Relaxed structures from a DFT study of interstitial B in Te (P3121)

They can include metastable forms and reference structures, such as a clean host or a free molecule. Learned potentials proposed many of the starting structures, and made any amorphous part.

A periodic cell (BTe54, charge +1, net moment 2 μB), relaxed in HSE06 with forces of up to 0.13 eV/Å left:
55
Lattice="-13.4167 0 0 -6.7084 -11.6192 0 -6.7084 3.8731 11.8911" pbc="T T T"
Te -5.138 -8.831 0.004
Te -13.97 -8.204 0.036
Te -7.354 -4.906 0.012
Te -9.594 -1.126 0.029
Te -14.008 -1.016 0.015
Te -9.565 -8.766 0.058
Te -16.764 -7.785 1.945
Te -5.525 -3.923 1.919
Te -7.824 0 1.902
Te -7.799 -7.725 2.012
Te -12.289 0.01 1.999
Te -3.314 -0.006 1.971
Te -12.231 -7.618 2.121
Te -14.334 -3.797 2.087
Te -9.945 -3.803 2.188
Te -18.468 -6.803 3.937
Te -14.126 -6.679 3.931
Te -16.209 -2.862 3.929
Te -7.156 -2.877 3.893
Te -14.013 1.017 3.949
Te -9.536 1.009 3.856
Te -5.045 1.011 3.907
Te -9.482 -6.686 3.985
Te -11.768 -2.872 3.997
Te -18.533 -8.823 5.948
Te -14.104 -8.746 5.926
Te -12.022 -5.032 5.907
Te -20.579 -4.903 5.886
Te -18.44 -1.044 5.879
Te -9.568 -0.978 5.868
Te -22.957 -8.777 5.952
Te -16.315 -4.924 5.997
Te -14.063 -1.024 5.968
Te -7.774 0.28 7.739
Te -10.301 -4.01 7.837
Te -18.733 -3.886 7.76
Te -16.788 -7.757 7.938
Te -12.339 -7.746 7.927
Te -16.785 -0.016 7.931
Te -12.331 -0.008 7.938
Te -21.281 -7.75 7.952
Te -14.533 -3.877 7.979
Te -20.989 -2.617 9.006
Te -9.443 1.125 9.784
Te -23.026 -6.821 9.911
Te -18.465 -6.736 9.901
Te -14.035 -6.732 9.894
Te -16.265 -2.866 9.925
Te -11.836 -2.926 9.876
Te -18.572 0.916 9.855
Te -14.029 1.009 9.895
B -20.665 -2.212 11.153
Te -18.727 -1.199 11.751
Te -22.557 -1.053 11.79
Te -11.753 2.824 11.878

A periodic cell (BTe54, charge +1), relaxed in HSE06 with forces of up to 0.11 eV/Å left:
55
Lattice="-13.4167 0 0 -6.7084 -11.6192 0 -6.7084 3.8731 11.8911" pbc="T T T"
Te -5.105 -8.829 0.006
Te -9.606 -1.112 0.018
Te -14.01 -1.012 0.016
Te -9.546 -8.78 0.065
Te -13.913 -8.248 0.064
Te -5.574 -3.934 1.913
Te -7.84 -0.022 1.914
Te -16.715 -7.78 1.961
Te -7.764 -7.729 2.014
Te -12.29 0.033 2
Te -3.334 0 1.969
Te -10.048 -3.853 2.063
Te -14.354 -3.796 2.06
Te -12.219 -7.571 2.151
Te -18.442 -6.777 3.927
Te -14.149 -6.629 3.917
Te -16.213 -2.855 3.908
Te -7.252 -2.924 3.879
Te -9.52 1.021 3.881
Te -5.053 0.991 3.916
Te -9.442 -6.699 3.998
Te -11.753 -2.858 3.961
Te -14.015 1.036 3.952
Te -14.119 -8.729 5.943
Te -12.032 -5.021 5.865
Te -20.619 -4.942 5.888
Te -5.061 -1.081 5.872
Te -9.481 -0.941 5.898
Te -22.949 -8.777 5.977
Te -18.511 -8.79 5.952
Te -16.305 -4.919 5.979
Te -14.048 -1.021 5.96
Te -7.716 0.407 7.743
Te -10.267 -4.062 7.823
Te -18.824 -3.896 7.817
Te -16.78 -7.712 7.947
Te -12.349 -7.728 7.936
Te -16.81 -0.045 7.929
Te -12.323 0.007 7.925
Te -21.264 -7.747 7.969
Te -14.534 -3.883 7.954
Te -21.042 -2.605 9.014
Te -9.415 1.171 9.764
Te -23.029 -6.804 9.908
Te -18.468 -6.702 9.911
Te -14.031 -6.709 9.901
Te -16.239 -2.893 9.922
Te -11.765 -2.941 9.868
Te -18.566 0.89 9.876
Te -14.031 0.995 9.883
B -20.721 -2.294 11.151
Te -18.703 -1.264 11.819
Te -22.567 -1.077 11.818
Te -14.058 -1.07 11.88
Te -11.773 2.838 11.878

A periodic cell (BTe54, charge +3), relaxed in DD-RSH-CAM:
55
Lattice="-13.4167 0 0 -6.7084 -11.6192 0 -6.7084 3.8731 11.8911" pbc="T T T"
Te -5.181 -8.876 0
Te -9.58 -8.838 0.028
Te -13.996 -1.025 -0.001
Te -15.909 -4.823 0.056
Te -5.671 -3.934 1.913
Te -7.832 0.005 1.902
Te -16.796 -7.83 1.955
Te -7.777 -7.786 1.988
Te -12.065 -7.616 2.041
Te -12.241 0.014 1.995
Te -3.264 -0.049 1.963
Te -9.966 -3.784 2.177
Te -14.327 -3.712 2.177
Te -7.417 -2.876 3.831
Te -18.522 -6.851 3.947
Te -13.996 -6.708 3.92
Te -16.287 -2.743 3.918
Te -14.043 1.011 3.928
Te -9.541 1.015 3.884
Te -5.048 1.049 3.878
Te -9.536 -6.77 3.97
Te -11.774 -2.787 4.036
Te -5.065 -1.011 5.84
Te -18.579 -8.937 5.932
Te -13.987 -8.785 5.889
Te -20.659 -4.999 5.866
Te -9.643 -1.076 5.863
Te -22.996 -8.861 5.959
Te -16.29 -4.969 5.966
Te -11.92 -5.004 5.967
Te -14.089 -1.067 5.967
Te -18.579 -4.022 7.494
Te -16.741 -7.883 7.91
Te -21.245 -7.755 7.929
Te -12.235 -7.737 7.921
Te -10.193 -3.895 7.895
Te -16.77 0 7.932
Te -12.348 -0.015 7.947
Te -7.791 0.104 7.864
Te -14.473 -3.875 7.999
Te -20.791 -2.43 9.15
Te -18.443 -6.81 9.848
Te -18.56 1.043 9.846
Te -22.997 -6.744 9.877
Te -14.021 -6.728 9.864
Te -16.295 -2.899 9.882
Te -11.88 -2.887 9.885
Te -14.104 1.018 9.876
Te -9.548 1.168 9.898
B -20.709 -2.001 11.315
Te -18.615 -1.072 11.841
Te -11.768 2.748 11.849
Te -20.691 -4.205 11.886
Te -14.143 -1.104 11.87
Te -16.327 2.804 11.878

A periodic cell (BTe54, charge +2, net moment 1 μB), relaxed in DD-RSH-CAM:
55
Lattice="-13.4167 0 0 -6.7084 -11.6192 0 -6.7084 3.8731 11.8911" pbc="T T T"
Te -5.145 -8.862 0.003
Te -9.574 -8.826 0.05
Te -13.948 -8.199 0.033
Te -9.603 -1.095 0.001
Te -14.011 -1.031 0.01
Te -5.604 -3.923 1.925
Te -7.816 -0.002 1.909
Te -16.741 -7.8 1.96
Te -7.762 -7.754 2.002
Te -12.251 0.021 1.996
Te -3.282 -0.013 1.963
Te -12.156 -7.598 2.116
Te -14.338 -3.764 2.112
Te -9.979 -3.818 2.128
Te -18.487 -6.8 3.939
Te -14.093 -6.652 3.92
Te -7.338 -2.878 3.866
Te -16.254 -2.803 3.921
Te -14.028 1.036 3.936
Te -9.539 1.035 3.869
Te -5.044 1.037 3.894
Te -9.488 -6.72 3.988
Te -11.754 -2.821 3.999
Te -18.558 -8.874 5.938
Te -14.081 -8.79 5.933
Te -20.651 -4.962 5.882
Te -11.989 -5.043 5.918
Te -5.054 -1.052 5.856
Te -9.573 -1.024 5.857
Te -22.973 -8.828 5.965
Te -16.331 -4.956 5.99
Te -14.071 -1.052 5.964
Te -18.725 -3.9 7.705
Te -10.234 -3.981 7.849
Te -7.732 0.274 7.771
Te -16.756 -7.791 7.934
Te -21.241 -7.746 7.945
Te -12.293 -7.75 7.933
Te -16.76 -0.019 7.936
Te -12.318 -0.004 7.935
Te -14.514 -3.889 7.969
Te -20.946 -2.532 9.053
Te -9.471 1.187 9.805
Te -23.019 -6.761 9.883
Te -18.463 -6.743 9.887
Te -14.033 -6.709 9.886
Te -16.275 -2.886 9.909
Te -11.823 -2.904 9.879
Te -18.559 0.967 9.862
Te -14.061 1.021 9.88
B -20.707 -2.18 11.22
Te -18.659 -1.183 11.833
Te -14.094 -1.087 11.883
Te -22.587 -1.032 11.862
Te -11.773 2.784 11.865

A periodic cell (BTe54, net moment 1 μB), relaxed in DD-RSH-CAM with forces of up to 0.11 eV/Å left:
55
Lattice="-13.4167 0 0 -6.7084 -11.6192 0 -6.7084 3.8731 11.8911" pbc="T T T"
Te -18.47 -8.782 0.037
Te -14.041 -8.82 0.026
Te -9.669 -8.788 0.049
Te -9.565 -1.054 0.047
Te -11.81 -4.96 0.075
Te -3.255 0.352 1.818
Te -5.773 -4.065 1.9
Te -14.21 -3.953 1.902
Te -16.764 -7.753 2.043
Te -12.257 -7.72 2.022
Te -7.83 -7.744 2.025
Te -12.275 -0.036 2.032
Te -7.795 0.001 2.015
Te -9.979 -3.883 2.06
Te -16.532 -2.696 3.031
Te -4.953 1.15 3.84
Te -7.33 -2.944 3.933
Te -18.568 -6.844 3.988
Te -13.977 -6.664 3.967
Te -9.545 -6.724 3.99
Te -11.745 -2.858 4.005
Te -14.089 0.883 3.965
Te -9.514 1.011 3.984
B -16.246 -2.348 5.188
Te -14.295 -1.314 5.861
Te -18.126 -1.133 5.857
Te -18.524 -8.955 6.035
Te -22.968 -8.813 5.997
Te -14.001 -8.792 5.958
Te -20.762 -4.99 5.985
Te -11.788 -4.92 6.034
Te -16.195 -4.437 6.012
Te -9.545 -1.072 5.996
Te -16.713 -7.784 7.894
Te -18.898 -3.913 7.932
Te -7.669 -0.056 7.926
Te -21.196 -7.732 7.968
Te -12.241 -7.731 7.953
Te -9.966 -3.841 7.985
Te -16.546 0.054 8.04
Te -14.448 -3.755 8.105
Te -12.151 0.043 8.063
Te -18.463 -6.74 9.836
Te -22.935 -6.701 9.925
Te -13.987 -6.738 9.909
Te -20.672 -2.898 9.897
Te -16.397 -2.786 9.888
Te -11.685 -2.765 9.935
Te -13.987 0.996 9.907
Te -9.335 0.985 9.896
Te -18.399 1.052 9.898
Te -14.27 -1.202 11.848
Te -11.769 2.866 11.837
Te -22.797 -1.084 11.856
Te -20.688 2.756 11.867

A periodic cell (BTe54, charge -1), relaxed in DD-RSH-CAM:
55
Lattice="-13.4167 0 0 -6.7084 -11.6192 0 -6.7084 3.8731 11.8911" pbc="T T T"
Te -18.183 -9.167 0.108
Te -14.366 -8.76 0.225
B -16.391 -8.717 1.397
Te -7.755 -0.223 1.849
Te -12.218 -0.151 1.944
Te -3.323 -0.057 1.934
Te -7.763 -7.794 1.962
Te -10.011 -3.943 1.977
Te -5.689 -3.812 2.02
Te -14.404 -3.74 1.954
Te -12.256 -7.8 2.118
Te -16.523 -6.731 2.383
Te -16.203 -10.172 3.229
Te -9.517 -6.792 3.91
Te -16.18 -2.8 3.917
Te -13.932 0.941 3.905
Te -5.073 0.912 3.91
Te -18.767 -6.497 4.046
Te -11.713 -2.914 3.963
Te -7.496 -2.747 3.994
Te -13.649 -6.706 4.169
Te -22.959 -8.922 5.922
Te -18.448 -8.674 5.894
Te -18.518 -1.162 5.932
Te -13.924 -1.087 5.943
Te -9.545 -0.995 5.856
Te -14.005 -8.896 6.005
Te -11.644 -5.047 6.036
Te -16.223 -4.851 5.962
Te -7.459 -4.932 5.977
Te -7.787 -0.088 7.842
Te -21.181 -7.872 7.864
Te -16.761 -7.625 7.885
Te -14.421 -3.885 7.939
Te -16.709 -0.077 7.892
Te -12.075 -0.076 7.88
Te -12.246 -7.854 7.987
Te -9.915 -3.952 8.03
Te -19.1 -3.859 7.987
Te -22.963 -6.83 9.826
Te -13.91 0.951 9.795
Te -9.522 1.068 9.761
Te -18.537 -6.757 9.87
Te -14.044 -6.774 9.862
Te -16.197 -2.882 9.869
Te -20.828 -2.712 9.872
Te -18.464 0.923 9.854
Te -11.617 -3.1 10.06
Te -16.264 2.634 11.803
Te -11.763 2.704 11.832
Te -7.374 2.733 11.847
Te -16.236 -4.985 11.865
Te -18.497 -1.14 11.888
Te -14.027 -1.068 11.88
Te -9.578 -0.922 11.885

A periodic cell (BTe54, charge -2, net moment 1 μB), relaxed in DD-RSH-CAM:
55
Lattice="-13.4167 0 0 -6.7084 -11.6192 0 -6.7084 3.8731 11.8911" pbc="T T T"
Te -18.189 -9.205 0.175
Te -14.454 -8.846 0.293
B -16.414 -8.802 1.508
Te -14.377 -3.734 1.939
Te -7.825 -0.279 1.888
Te -3.334 -0.027 1.92
Te -7.774 -7.758 1.97
Te -10.06 -3.969 1.953
Te -5.693 -3.81 1.994
Te -12.205 -0.154 1.962
Te -12.338 -7.774 2.061
Te -16.488 -6.777 2.416
Te -16.274 -10.274 3.33
Te -9.545 -6.736 3.901
Te -16.149 -2.797 3.897
Te -7.519 -2.73 3.947
Te -13.928 0.967 3.903
Te -5.072 0.953 3.891
Te -18.751 -6.447 4.047
Te -11.678 -2.913 3.985
Te -13.616 -6.631 4.183
Te -22.968 -8.892 5.916
Te -18.443 -8.639 5.894
Te -7.465 -4.937 5.943
Te -13.909 -1.077 5.943
Te -9.594 -1.112 5.885
Te -5.111 -1.15 5.901
Te -16.152 -4.841 5.956
Te -14.04 -8.95 6.057
Te -11.637 -5.126 6.065
Te -7.787 0.026 7.777
Te -21.211 -7.841 7.872
Te -16.744 -7.609 7.888
Te -14.36 -3.869 7.942
Te -19.037 -3.825 7.906
Te -16.725 -0.062 7.869
Te -12.084 -0.063 7.886
Te -12.241 -7.851 7.979
Te -9.856 -3.949 8.057
Te -22.981 -6.81 9.849
Te -16.176 -2.871 9.849
Te -20.713 -2.668 9.782
Te -18.46 0.939 9.831
Te -13.924 0.969 9.791
Te -9.511 1.062 9.761
Te -14.023 -6.768 9.866
Te -18.529 -6.702 9.851
Te -11.558 -3.118 10.084
Te -18.572 -1.232 11.845
Te -16.322 2.557 11.828
Te -11.78 2.748 11.827
Te -16.218 -4.969 11.856
Te -14.036 -1.08 11.862
Te -9.526 -0.961 11.88
Te -7.361 2.728 11.854

A periodic cell (BTe54, charge -3), relaxed in DD-RSH-CAM:
55
Lattice="-13.4167 0 0 -6.7084 -11.6192 0 -6.7084 3.8731 11.8911" pbc="T T T"
Te -11.794 -5.051 0.014
Te -9.464 -0.621 0.112
Te -13.941 -0.82 0.195
Te -18.814 -9.316 0.356
B -12.826 0.528 1.715
Te -16.937 -7.838 1.911
Te -7.785 -7.67 1.917
Te -14.577 -4.031 1.913
Te -5.585 -3.834 1.92
Te -3.167 0.041 1.949
Te -12.162 -7.768 1.997
Te -10.07 -4.178 2.074
Te -7.397 0.222 2.059
Te -11.198 -0.752 2.49
Te -20.709 -10.401 3.538
Te -18.504 -6.73 3.902
Te -16.208 -2.929 3.897
Te -7.259 -2.825 3.922
Te -13.907 -6.859 3.992
Te -9.585 -6.729 3.966
Te -4.928 1.066 3.959
Te -11.88 -3.239 4.069
Te -9.121 1.139 4.104
Te -18.537 -8.847 5.85
Te -14.023 -0.918 5.764
Te -14.036 -9.085 5.915
Te -20.718 -4.947 5.921
Te -16.221 -4.941 5.947
Te -23.005 -8.832 5.975
Te -18.47 -1.086 5.964
Te -11.928 -5.371 6.059
Te -9.712 -1.331 6.06
Te -21.04 -7.638 7.82
Te -12.385 0.075 7.822
Te -16.673 -7.81 7.881
Te -18.918 -3.822 7.895
Te -14.41 -3.813 7.913
Te -10.129 -3.807 7.867
Te -7.886 -0.117 7.895
Te -16.734 0.011 7.951
Te -12.071 -7.918 8.092
Te -14.008 -6.813 9.842
Te -18.357 -6.716 9.831
Te -22.659 -6.512 9.755
Te -11.855 -2.911 9.834
Te -16.218 -2.808 9.837
Te -14.062 1.162 9.792
Te -20.632 -2.807 9.86
Te -9.574 0.96 9.87
Te -18.472 1.068 9.89
Te -16.254 -4.938 11.821
Te -9.719 -1.187 11.789
Te -14.075 -1.034 11.847
Te -20.627 -4.956 11.866
Te -11.746 2.809 11.852

A periodic cell (BTe54, charge +1, net moment 2 μB), relaxed in DD-RSH-CAM with forces of up to 0.12 eV/Å left:
55
Lattice="-13.4167 0 0 -6.7084 -11.6192 0 -6.7084 3.8731 11.8911" pbc="T T T"
Te -5.154 -8.853 0.004
Te -13.989 -8.23 0.03
Te -7.361 -4.925 0.02
Te -9.597 -1.146 0.034
Te -14.025 -1.042 0.015
Te -9.581 -8.793 0.051
Te -5.508 -3.902 1.945
Te -7.797 -0.004 1.912
Te -16.739 -7.782 1.952
Te -7.768 -7.726 2.005
Te -12.261 0.016 1.996
Te -3.292 0.004 1.97
Te -12.194 -7.62 2.112
Te -14.329 -3.788 2.103
Te -9.917 -3.801 2.17
Te -18.487 -6.784 3.936
Te -14.127 -6.658 3.916
Te -16.222 -2.814 3.935
Te -7.181 -2.846 3.906
Te -14.023 1.037 3.942
Te -9.54 1.03 3.857
Te -5.049 1.031 3.91
Te -9.497 -6.672 3.974
Te -11.767 -2.852 3.982
Te -9.584 -1.014 5.845
Te -18.557 -8.849 5.938
Te -14.119 -8.779 5.937
Te -12.026 -5.057 5.917
Te -20.613 -4.928 5.886
Te -5.04 -1.074 5.875
Te -22.976 -8.803 5.954
Te -16.32 -4.95 6
Te -14.075 -1.052 5.966
Te -7.75 0.272 7.747
Te -10.269 -3.994 7.835
Te -18.696 -3.909 7.752
Te -16.761 -7.758 7.93
Te -21.259 -7.743 7.946
Te -12.31 -7.744 7.933
Te -16.754 -0.011 7.938
Te -12.311 0.001 7.938
Te -14.491 -3.874 7.986
Te -20.983 -2.609 9.007
Te -9.461 1.156 9.785
Te -23.043 -6.805 9.894
Te -18.47 -6.715 9.886
Te -14.04 -6.714 9.894
Te -11.857 -2.907 9.865
Te -16.269 -2.849 9.916
Te -18.567 0.945 9.86
Te -14.036 1.028 9.899
B -20.695 -2.22 11.168
Te -18.735 -1.213 11.783
Te -22.602 -1.063 11.804
Te -11.774 2.806 11.872

A periodic cell (BTe54, charge +1), relaxed in DD-RSH-CAM with forces of up to 0.13 eV/Å left:
55
Lattice="-13.4167 0 0 -6.7084 -11.6192 0 -6.7084 3.8731 11.8911" pbc="T T T"
Te -5.135 -8.859 0.013
Te -13.923 -8.271 0.042
Te -7.352 -4.951 0.006
Te -9.614 -1.142 0.031
Te -14.028 -1.042 0.016
Te -9.563 -8.799 0.064
Te -5.542 -3.916 1.935
Te -7.815 -0.025 1.924
Te -16.701 -7.79 1.961
Te -7.75 -7.725 2.021
Te -12.271 0.032 2.001
Te -3.305 0.011 1.962
Te -12.197 -7.569 2.133
Te -14.331 -3.784 2.065
Te -10.003 -3.832 2.062
Te -18.453 -6.761 3.926
Te -14.157 -6.632 3.908
Te -7.244 -2.888 3.905
Te -16.216 -2.809 3.906
Te -9.535 1.033 3.879
Te -5.054 1.02 3.91
Te -14.029 1.055 3.949
Te -9.457 -6.669 3.992
Te -11.754 -2.831 3.957
Te -18.539 -8.822 5.944
Te -20.618 -4.956 5.891
Te -12.044 -5.039 5.869
Te -5.078 -1.089 5.863
Te -9.515 -0.985 5.885
Te -22.968 -8.788 5.974
Te -14.112 -8.778 5.954
Te -16.319 -4.939 5.985
Te -14.063 -1.042 5.964
Te -10.27 -4.045 7.831
Te -18.758 -3.894 7.796
Te -7.706 0.383 7.753
Te -16.757 -7.728 7.94
Te -12.314 -7.724 7.939
Te -16.781 -0.038 7.933
Te -12.305 0.011 7.93
Te -21.25 -7.745 7.965
Te -14.509 -3.88 7.966
Te -21.031 -2.613 8.991
Te -9.44 1.18 9.779
Te -23.04 -6.786 9.903
Te -18.465 -6.684 9.896
Te -14.038 -6.703 9.897
Te -16.244 -2.865 9.923
Te -11.794 -2.917 9.881
Te -18.578 0.914 9.873
Te -14.04 1.021 9.888
B -20.732 -2.294 11.139
Te -18.736 -1.278 11.816
Te -22.598 -1.099 11.827
Te -11.783 2.819 11.869

A periodic cell (BTe54, net moment 1 μB), relaxed in HSE06:
55
Lattice="-13.4167 0 0 -6.7084 -11.6192 0 -6.7084 3.8731 11.8911" pbc="T T T"
Te -18.503 -8.837 0.04
Te -7.298 -4.925 0.039
Te -14.008 -1.039 0.048
Te -5.037 -1.031 0.021
Te -9.534 -8.764 0.093
Te -13.932 -8.279 0.077
Te -9.573 -1.189 0.08
Te -7.803 -0.038 1.945
Te -16.682 -7.785 1.982
Te -7.749 -7.716 2.044
Te -5.459 -3.946 1.957
Te -12.273 0.002 2.026
Te -3.322 0.007 2.01
Te -14.313 -3.839 2.076
Te -9.945 -3.842 2.14
Te -12.23 -7.635 2.179
Te -14.157 -6.658 3.939
Te -16.161 -2.868 3.936
Te -7.086 -2.914 3.937
Te -9.514 1 3.892
Te -18.41 -6.787 3.955
Te -9.435 -6.657 4.001
Te -11.741 -2.904 3.983
Te -13.984 1.023 3.983
Te -5.034 0.975 3.971
Te -12.036 -5.051 5.897
Te -20.54 -4.942 5.912
Te -18.438 -1.11 5.923
Te -9.488 -0.963 5.912
Te -22.931 -8.761 5.985
Te -18.487 -8.787 5.982
Te -14.145 -8.731 5.967
Te -16.265 -4.934 6.004
Te -14.027 -1.03 5.993
Te -7.74 0.388 7.746
Te -10.271 -4.094 7.845
Te -18.742 -3.948 7.867
Te -21.259 -7.763 7.992
Te -16.762 -7.699 7.978
Te -12.347 -7.748 7.955
Te -14.498 -3.889 7.998
Te -16.777 -0.046 7.965
Te -12.286 -0.004 7.958
Te -21.028 -2.713 8.995
Te -9.404 1.124 9.774
Te -23.032 -6.872 9.943
Te -18.459 -6.683 9.937
Te -14.012 -6.733 9.935
Te -11.775 -2.968 9.885
Te -18.549 0.854 9.908
Te -13.984 0.993 9.923
Te -16.218 -2.871 9.955
B -20.682 -2.336 11.133
Te -18.74 -1.3 11.787
Te -22.554 -1.119 11.798

A periodic cell (BTe54, net moment 1 μB), relaxed in DD-RSH-CAM:
55
Lattice="-13.4167 0 0 -6.7084 -11.6192 0 -6.7084 3.8731 11.8911" pbc="T T T"
Te -18.519 -8.869 0.034
Te -7.308 -4.942 0.049
Te -5.061 -1.043 0.023
Te -9.548 -8.795 0.084
Te -13.959 -8.316 0.066
Te -9.577 -1.206 0.089
Te -14.021 -1.062 0.051
Te -16.668 -7.782 1.982
Te -7.724 -7.715 2.036
Te -5.436 -3.93 1.978
Te -12.247 0.008 2.025
Te -7.776 -0.048 1.955
Te -3.296 0.014 2.006
Te -14.307 -3.819 2.089
Te -9.914 -3.83 2.119
Te -12.212 -7.624 2.158
Te -14.17 -6.653 3.933
Te -7.099 -2.888 3.948
Te -16.167 -2.826 3.944
Te -9.517 1.015 3.891
Te -18.43 -6.767 3.957
Te -9.446 -6.638 3.992
Te -11.748 -2.884 3.964
Te -13.995 1.045 3.976
Te -5.041 1.005 3.961
Te -12.041 -5.078 5.902
Te -20.567 -4.951 5.916
Te -18.447 -1.125 5.914
Te -9.516 -1.008 5.885
Te -22.947 -8.783 5.987
Te -18.513 -8.82 5.971
Te -14.135 -8.78 5.985
Te -16.279 -4.952 6.016
Te -14.04 -1.055 5.991
Te -10.255 -4.072 7.849
Te -7.719 0.358 7.764
Te -18.686 -3.958 7.854
Te -21.239 -7.753 7.987
Te -16.731 -7.705 7.96
Te -12.307 -7.75 7.974
Te -14.456 -3.888 8.011
Te -16.754 -0.039 7.974
Te -12.265 0 7.962
Te -21.014 -2.698 8.985
Te -9.427 1.155 9.789
Te -23.039 -6.849 9.935
Te -18.453 -6.67 9.92
Te -14.019 -6.724 9.936
Te -11.791 -2.937 9.892
Te -18.551 0.888 9.915
Te -13.993 1.013 9.929
Te -16.219 -2.851 9.954
B -20.711 -2.351 11.139
Te -18.763 -1.31 11.803
Te -22.594 -1.137 11.799

A periodic cell (BTe54, atomic moments summing to 0.6 μB), relaxed in r2SCAN+rVV10:
55
Lattice="-13.4167 0 0 -6.7084 -11.6192 0 -6.7084 3.8731 11.8911" pbc="T T T"
Te -18.532 -8.876 0.037
Te -14.029 -1.079 0.048
Te -5.064 -1.061 0.013
Te -9.561 -8.806 0.087
Te -13.962 -8.334 0.055
Te -7.314 -4.956 0.053
Te -9.584 -1.218 0.095
Te -7.752 -0.023 1.94
Te -16.653 -7.785 1.987
Te -7.717 -7.715 2.039
Te -5.41 -3.935 1.981
Te -12.24 0.015 2.024
Te -3.286 0.02 2.008
Te -14.304 -3.807 2.097
Te -9.907 -3.833 2.112
Te -12.198 -7.637 2.162
Te -14.174 -6.648 3.93
Te -7.103 -2.88 3.944
Te -9.522 1.014 3.889
Te -18.442 -6.761 3.953
Te -9.457 -6.629 3.988
Te -11.751 -2.866 3.958
Te -16.169 -2.805 3.953
Te -5.045 1.021 3.967
Te -13.996 1.056 3.977
Te -12.045 -5.092 5.901
Te -20.583 -4.962 5.913
Te -18.462 -1.13 5.922
Te -9.539 -1.031 5.884
Te -22.95 -8.795 5.985
Te -18.522 -8.833 5.971
Te -14.135 -8.799 5.986
Te -16.285 -4.977 6.022
Te -14.043 -1.068 5.991
Te -10.235 -4.058 7.832
Te -7.713 0.351 7.769
Te -18.668 -3.951 7.851
Te -21.226 -7.75 7.988
Te -16.72 -7.714 7.97
Te -12.283 -7.745 7.979
Te -14.434 -3.876 8.011
Te -16.735 -0.032 7.977
Te -12.254 0 7.961
Te -21.007 -2.687 8.984
Te -9.439 1.159 9.786
Te -23.033 -6.826 9.94
Te -18.464 -6.652 9.915
Te -14.023 -6.712 9.934
Te -11.796 -2.927 9.88
Te -18.553 0.895 9.917
Te -13.993 1.02 9.927
Te -16.223 -2.842 9.95
B -20.729 -2.353 11.147
Te -18.773 -1.325 11.813
Te -22.622 -1.146 11.807
